Computed values

crystal & symmetry & experiment & functional & remark & net magnetization [μB/atom] \\
\hline
Ce$_{3}$Co$_{8}$P$_{6}$ & Cmmm & - & DFT-r2SCAN & - & 0.09 \\
Cu5HgS4 & C2 & - & DFT-r2SCAN & - & 0.00 \\
Li3GdSb2 & P-3m1 & - & DFT-PBE & - & 0.00 \\
V$_{2}$B$_{4}$O$_{7}$(BO$_{3}$) & P321 & - & DFT-PBE & - & 0.29 \\
PrBi$_{2}$O$_{4}$I & P4/mmm & - & r2SCAN+rVV10 & 4f moments left out & 0.00 \\
TaV2B4 & Immm & - & DFT-PBE & - & 0.00 \\
nitrogen(IV) oxide & Im-3 & - & r2SCAN+D4 & - & 0.00 \\
YPdPb & F-43m & - & DFT-PBE & - & 0.00 \\
CsAg$_{3}$Te$_{2}$ & P-3m1 & - & HSEsol & - & 0.00 \\
La$_{2}$NiPtO$_{6}$ & P2$_{1}$/c & - & DFT-PBE & - & 0.20 \\
Cs$_{2}$ThCl$_{6}$ & P-3m1 & - & r2SCAN+rVV10 & - & 0.00 \\
mercury cobalt tantalum oxide Hg₂CoTaO₆ & R3̄, no. 148 & - & DFT-r2SCAN & - & 0.00 \\
tin hypothiodiphosphate & P2$_{1}$/c & - & r2SCAN+rVV10 & - & 0.00 \\
Mn$_{3}$Ti$_{2}$O$_{8}$ & C2/m & - & DFT-r2SCAN & - & 0.00 \\
cobaltous hydroxide & C2/m & - & r2SCAN+U+rVV10 & - & 0.00 \\
CsNaGa$_{2}$H$_{8}$ & R-3 & - & DFT-r2SCAN & - & 0.00 \\
Ag$_{3}$FeCl$_{6}$ & R-3 & - & r2SCAN+rVV10 & - & 0.00 \\
Sm$_{4}$N & Pm-3m & - & DFT-r2SCAN & 4f moments left out & 0.00 \\
LaCu$_{2}$Ag$_{3}$H$_{2}$ & Cmmm & - & DFT-r2SCAN & - & 0.00 \\
Fe$_{4}$CoIr$_{3}$ & Im-3m & - & DFT-r2SCAN & - & 2.21 \\
cubic double perovskite La2CoMnO6 & Fm-3m & La2CoMnO6 (P21/c): saturation moment per atom = 0.568 μB (powder, 5 K, vibrating-sample magnetometry at 5 T) & DFT-PBE & - & 0.60 \\
U$_{3}$TiSb$_{5}$ & P6$_{3}$/mcm & - & DFT-r2SCAN & the magnetic order is undecided & 0.90 \\
Rb$_{4}$OI$_{2}$ & I4/mmm & - & r2SCAN+rVV10 & - & 0.00 \\
CoHfF$_{6}$ & R-3 & - & r2SCAN+U & - & 0.00 \\
β-manganese(II) selenide & - & - & DFT-HSE06 & - & 0.00 \\
Li$_{4}$FeCr$_{3}$O$_{8}$ & C2/m & - & r2SCAN+U & - & 0.12 \\
Ag$_{3}$Au$_{3}$Sb$_{2}$S$_{6}$ & P1 & - & r2SCAN+rVV10 & - & 0.00 \\
AgBa$_{2}$GaO$_{5}$ & P4/mmm & - & DFT-r2SCAN & - & 0.00 \\
RuBr$_{2}$F$_{2}$ & Cmmm & - & r2SCAN+rVV10 & - & 0.00 \\
Tm$_{5}$Al$_{2}$Si & Fmmm & - & DFT-r2SCAN & 4f moments left out & 0.00 \\
La$_{3}$Ni & Pnma & - & DFT-r2SCAN & the magnetic order is undecided & 0.10 \\
BaCd(SO4)2 & C2/m & - & DFT-HSE06 & - & 0.00 \\